Simulation summary

Within r2SCAN meta-GGA, ordered ZnSn0.5Ge0.5O3 in R3, #146 is found to have a formation energy of -1.73 eV atom⁻¹.
GaNiV in F-43m, #216 was studied in r2SCAN meta-GGA, where its formation energy equals -0.25 eV atom⁻¹.
FeCaN2 in I-42d, #122 was studied in r2SCAN meta-GGA, where its formation energy equals -0.55 eV atom⁻¹.
Ni2CeKAs2 in P-3m1, #164 was studied in r2SCAN meta-GGA, where its formation energy equals -0.77 eV atom⁻¹.
H3OPbI3 in R3c, #161 was studied in r2SCAN meta-GGA, where its formation energy equals -0.69 eV atom⁻¹.
Within r2SCAN meta-GGA, L12 zirconium trialuminide in Pm-3m, #221 is found to have a formation energy of -0.50 eV atom⁻¹. Experiment gives ZrAl3 (I4/mmm) a formation enthalpy of -206 kJ/mol (at 298 K, by solution calorimetry).
PbPdLa in P-62m, #189 was studied in r2SCAN meta-GGA, where its formation energy equals -0.86 eV atom⁻¹.
Within r2SCAN+rVV10, cubic antiperovskite BiBa3N is found to have a formation energy of -1.02 eV atom⁻¹.
PtNiFeGe in Pmmm, #47 was studied in r2SCAN meta-GGA, where its formation energy equals -0.20 eV atom⁻¹.
Within r2SCAN meta-GGA, ordered LiMg0.5Hg0.5 in F-43m, #216 is found to have a formation energy of -0.29 eV atom⁻¹.
MgAgAs-type SnAuLu was studied in r2SCAN meta-GGA, where its formation energy equals -0.88 eV atom⁻¹.
BeOsCaH6 in P3m1, #156 was studied in DFT (PBE), where its formation energy equals -0.30 eV atom⁻¹.
AlKAsH in P3m1, #156 was studied in r2SCAN meta-GGA, where its formation energy equals -0.60 eV atom⁻¹.
Within rev-vdW-DF2, hafnium nitride iodide in Pmmn, #59 is found to have a formation energy of -1.52 eV atom⁻¹.
AgNa2RbO2 in Pnnm, #58 was studied in r2SCAN meta-GGA, where its formation energy equals -1.10 eV atom⁻¹.
K2PdH3 in Immm was studied in r2SCAN+rVV10, where its formation energy equals -0.29 eV atom⁻¹.
ZnCaSb2 in I4/mmm, #139 was studied in r2SCAN+rVV10, where its formation energy equals -0.61 eV atom⁻¹.
HgBi2Te2Se2 in R-3m, #166 was studied in optB88-vdW, where its formation energy equals -0.22 eV atom⁻¹.
Within r2SCAN+rVV10, KAg2P in P4/nmm is found to have a formation energy of -0.27 eV atom⁻¹.
Within r2SCAN meta-GGA, In3CuTl2S6 in R3m, #160 is found to have a formation energy of -0.64 eV atom⁻¹.
MgLiBS3 in P6322, #182 was studied in r2SCAN meta-GGA, where its formation energy equals -1.14 eV atom⁻¹.
BaCaCuGa in Amm2 was studied in r2SCAN meta-GGA, where its formation energy equals -0.22 eV atom⁻¹.
LiPF6 in R-3 was studied in r2SCAN meta-GGA, where its formation energy equals -2.96 eV atom⁻¹. In experiments on LiPF6 (R-3), the formation enthalpy is -2296 kJ/mol (298.15 K).
CaCdSe4C4N4 in I-4, #82 was studied in r2SCAN meta-GGA, where its formation energy equals -0.11 eV atom⁻¹.